Computed values

Within r2SCAN+rVV10, Rb2NiAs2 [Cmcm] is found to have a D_calc of 4.47 g/cm3, an energy above the convex hull of competing phases of -27 meV/atom and an atomization energy per atom of 3.05 eV per atom.
Within r²SCAN, Co2Pt [Cmcm] is found to have a magnetic moment per atom of 1.40 μB per atom.
Within r²SCAN, ordered BeSn0.5Ge0.5P2 [Pmn21] is found to have a K0 of 85 GPa.
Within HSE06+D3, beta-As2Te3 is found to have a magnetic moment per atom of 0.00 μB per atom.
Within PBEsol, Zr2N [I41/amd] is found to have a modulus of rigidity (G) of 92 GPa and an elastic modulus (E) of 233 GPa.
monoclinic SiAs [C2/m] was studied in r2SCAN+rVV10, where its K0 equals 33 GPa.
Within r2SCANh, Bi2Ti3O9 [C2/c] is found to have a V/N of 12.4 Å3/atom.
Al7Sn2GeSiSb7 [P3m1] was studied in HSE06, where its calculated E_gap equals 1.01 eV.
Within r2SCAN+rVV10, P4O6Se [P21/c] is found to have a D_calc of 2.82 g/cm3, an energy above the convex hull of competing phases of 149 meV/atom and an atomization energy per atom of 4.61 eV per atom.
KMn2FeO6 [P-31m] was studied in r2SCAN+U, where its modulus of rigidity (G) equals 31 GPa and its elastic modulus (E) equals 79 GPa.
CrN [P63/mmc] was studied in r²SCAN, where its K0 equals 265 GPa. In the lab, CrN (Pnma) shows a bulk modulus of 243 GPa (zero-pressure modulus from compression).
24R-SiC [R3m] was studied in r²SCAN, where its ΔEf equals -0.30 eV per atom. Measurements on SiC (cubic, beta, F-43m) find a formation enthalpy of -65.3 kJ/mol (298.15 K).
half-Heusler HfIrSb(110) surface [F-43m] was studied in r²SCAN, where its ionization potential equals 4.13 eV.
2H-Ge0.5Si0.5 (temperature: 300) was studied in HSE06, where its phonon thermal conductivity in the direction of highest conductivity at 300 K from HSE06 Boltzmann transport calculations equals 118.60 W/mK, its mean phonon thermal conductivity κph at 300 K for isotopically pure material (Boltzmann transport, HSE06) equals 158.53 W/mK, its fractional four-phonon scattering rate Γ4/Γ_tot of heat-carrying phonons at 300 K from the HSE06 Boltzmann transport equation (BTE) equals 11.9 %, its κ-weighted median phonon MFP (HSE06, BTE, 300 K) equals 761.6 nm, its κ_lat (a axis, 300 K, HSE06 BTE) equals 118.60 W/mK and its lattice thermal conductivity κb at 300 K from HSE06 BTE calculations equals 118.60 W/mK.
Y4Tc6RuRh(0001) surface [P-3m1] was studied in r²SCAN, where its surface energy per unit area equals 1.89 J/m^2.
Within DD-RSH-CAM with spin-orbit coupling, Cs2SnO3 [C2/m] is found to have a calculated E_gap of 6.30 eV.
In2Si2O7 [C2/m] (wavelength: 248, thickness: 2000, diameter: 80, bias: 5, gap: HSE06, bands: semilocal) was studied in a photodiode's simulation (drift-diffusion, with HSE06's gap and AMSET on r2SCAN's bands), where its photodiode 3 dB bandwidth equals 0.57 GHz, its QE (λ = 248 nm) equals 90 %, its efficiency-bandwidth product equals 0.51 GHz and its J_sat equals 133.2 A/cm².
Within Monte Carlo on r2SCAN's valleys, Li5MgZnAs3 [P3m1] (bands: r2scan, direction: fastest, kelvin: 300, field: 100, length: 50) is found to have a peak electron drift velocity of 1.13 10⁷ cm/s, a field E at which electron vd reaches 90% of v_max of 96 kV/cm, a relative decrease in electron velocity between the peak-velocity field and twice that field of 17 %, an electron drift velocity under an applied field of 100 kV/cm of 1.04 10⁷ cm/s, a mean electron energy ⟨E⟩ (F = 100 kV/cm) of 0.114 eV and an average electron transit velocity for the first 50 nm traveled in a 100 kV/cm field of 1.01 10⁷ cm/s.
Within r2SCAN+U, with HSE06's ε∞, Cu3Nb2O8 [P-1] is found to have a highest Γ-point phonon frequency including LO–TO splitting of 872 cm-1 and a static birefringence of 1.02.
Within r²SCAN, ScTiPd6 [Fm-3m] is found to have a ΔEf of -0.78 eV per atom.
Within r²SCAN, the (10-10) surface of Ca2Mo3O8 [P63mc] is found to have an ionization potential of 4.17 eV.
K4LiAlO4 [I222] (temperature: 300) was studied in Boltzmann equation in PET-MAD, on a structure that the potential relaxed and DFT didn't, where its phonon ⟨Γ/ω⟩ at 300 K (MLIP, BTE) equals 8.60 %.
Within HSE06, KNa2As [Fm-3m] is found to have a calculated Eg^dir of 1.33 eV.
Hf2(CN2)F6 [P4/mbm] was studied in r²SCAN, where its modulus of rigidity (G) equals 39 GPa and its elastic modulus (E) equals 103 GPa.